First-principles data

TiSiO4 (titanium orthosilicate) (F-43m) was studied in DFT-PBEsol (remark: doubtful: it includes the strain energy of another functional's geometry), where its E_f equals -2.87 eV/atom.
Mg6MnNiO8 (P4/mmm) was studied in PBE+U, where its E_f equals -2.70 eV/atom.
cubic potassium silicofluoride (Fm-3m) was studied in SCAN, where its E_f equals -3.38 eV/atom. As measured, it has a formation enthalpy of -2956 kJ/mol (298.15 K, National Bureau of Standards evaluated thermochemical data).
Within DFT-PBE, Pb5Ga3 (Pmmm) (remark: doubtful: it includes the strain energy of another functional's geometry) is found to have an E_f of 0.07 eV/atom.